Computed values

Within r2SCAN meta-GGA, Cr2Pd3Pt3 [Fmmm] (spins ferromagnetic) is found to have a density of states N(E) averaged over approximately EF ± 0.4 eV of 1.130 states/eV per atom, a spin polarization P close to the Fermi level of 43.40 % and a largest on-site spin moment of 3.213 Bohr magnetons. Within vdW-DF-cx, Fe3PtNi12 [P4/mmm] is found to have a density of states N(E) averaged over approximately EF ± 0.4 eV of 1.028 states/eV per atom, a spin polarization P close to the Fermi level of -51.54 % and a largest on-site spin moment of 2.906 Bohr magnetons. Mg3WPd12 [P4/mmm] (at 6 GPa) was studied in r2SCAN meta-GGA, where its density of states N(E) averaged over approximately EF ± 0.4 eV equals 0.663 states/eV per atom. Ti2MnFe [P4/mmm] (P4/mmm order with 33% unlike pairs) was studied in r2SCAN meta-GGA (remark: doubtful), where its density of states N(E) averaged over approximately EF ± 0.4 eV equals 0.607 states/eV per atom, its spin polarization P close to the Fermi level equals -56.68 %, its largest on-site spin moment equals 1.560 Bohr magnetons, its orbital magnetic moment of the most magnetic element equals 0.016 Bohr magnetons and its ΔE relative to the Fm-3m configuration equals -14.42 meV atom⁻¹. HfTiCr4 [Pmma] (-1.5% uniaxial strain along [100]) was studied in HSE06 hybrid DFT, where its density of states N(E) averaged over approximately EF ± 0.4 eV equals 0.434 states/eV per atom, its energy relative to the unstrained structure equals 2.031 meV atom⁻¹ and its stress along the uniaxial loading direction (positive for tension) equals -3.207 GPa. BaCaCu8P4 [C2/m] was studied in rMS-RPBEl, where its density of states N(E) averaged over approximately EF ± 0.4 eV equals 0.348 states/eV per atom. HfTi2Se6 [P-31m] (P-31m order with 67% unlike pairs) was studied in DFT-LDA, where its density of states N(E) averaged over approximately EF ± 0.4 eV equals 0.365 states/eV per atom. Nb2WSi3C6 [P3m1] was studied in r2SCAN meta-GGA, where its density of states N(E) averaged over approximately EF ± 0.4 eV equals 0.366 states/eV per atom. Au4In3Sn3Sb2 [R3m] was studied in DFT-LDA, where its density of states N(E) averaged over approximately EF ± 0.4 eV equals 0.442 states/eV per atom. Pd8Mn [I4/mmm] (spins ferromagnetic) was studied in r2SCAN meta-GGA, where its density of states N(E) averaged over approximately EF ± 0.4 eV equals 0.976 states/eV per atom, its spin polarization P close to the Fermi level equals -10.06 % and its largest on-site spin moment equals 4.115 Bohr magnetons. C12H8N2Te4 [P-1] (at 2 GPa) was studied in rVV10, where its density of states N(E) averaged over approximately EF ± 0.4 eV equals 0.097 states/eV per atom. GaBNSb [P3m1] (at 3 GPa) was studied in DFT-LDA, where its density of states N(E) averaged over approximately EF ± 0.4 eV equals 0.143 states/eV per atom. Within HSE06 hybrid DFT, WCrSi4C6 [P3m1] (+2.4% biaxial strain in the (0001) plane) is found to have a density of states N(E) averaged over approximately EF ± 0.4 eV of 0.127 states/eV per atom, a spin polarization P close to the Fermi level of 18.72 % and a largest on-site spin moment of 2.408 Bohr magnetons. Within DFT (PBEsol), Ti8InC4 [I4/m] is found to have a density of states N(E) averaged over approximately EF ± 0.4 eV of 0.606 states/eV per atom. Within PBEsol+SOC, La3O8 [P-62m] is found to have a density of states N(E) averaged over approximately EF ± 0.4 eV of 1.371 states/eV per atom. Sn5SSe5Te4 [P3m1] (-1% biaxial strain in the (0001) plane) was studied in r²SCAN+D3(BJ), where its density of states N(E) averaged over approximately EF ± 0.4 eV equals 0.250 states/eV per atom, its energy relative to the unstrained structure equals 1.824 meV atom⁻¹ and its avg. in-plane stress (+ = tension) equals -1.038 GPa. Within vdW-DF2, Ag2Zn5Al [Pbam] is found to have a density of states N(E) averaged over approximately EF ± 0.4 eV of 0.310 states/eV per atom. ZrPd6Ga [Cmmm] (P4/mmm order) was studied in DFT (PBEsol) (remark: doubtful: it relaxed to a cell whose proportions differ from the given one's by over 8%), where its density of states N(E) averaged over approximately EF ± 0.4 eV equals 0.451 states/eV per atom. Ba2Pd3Bi3 [Immm] was studied in vdW-DF3-opt1, where its density of states N(E) averaged over approximately EF ± 0.4 eV equals 0.394 states/eV per atom. MgCu5S5Se [P3m1] (+1.5% biaxial strain in the (0001) plane) was studied in HSE03, where its density of states N(E) averaged over approximately EF ± 0.4 eV equals 0.579 states/eV per atom. Within AM05, HfNbF6 [I4/mmm] is found to have a density of states N(E) averaged over approximately EF ± 0.4 eV of 0.849 states/eV per atom. ZnV2O4 [I41/amd] (+3% biaxial strain in the (001) plane) was studied in SOGGA, where its density of states N(E) averaged over approximately EF ± 0.4 eV equals 0.696 states/eV per atom and its largest on-site spin moment equals 1.521 Bohr magnetons. Experimentally, unstrained ZnV2O4 (I41/amd) has an ordered moment of 0.65 μB (for V, 1.8 K, neutron powder diffraction). IrNi3Au6Al2 [P3m1] was studied in HSE06 hybrid DFT, where its density of states N(E) averaged over approximately EF ± 0.4 eV equals 0.401 states/eV per atom. CoNi2Sn8 [P-1] was studied in BEEF-vdW, where its density of states N(E) averaged over approximately EF ± 0.4 eV equals 0.539 states/eV per atom.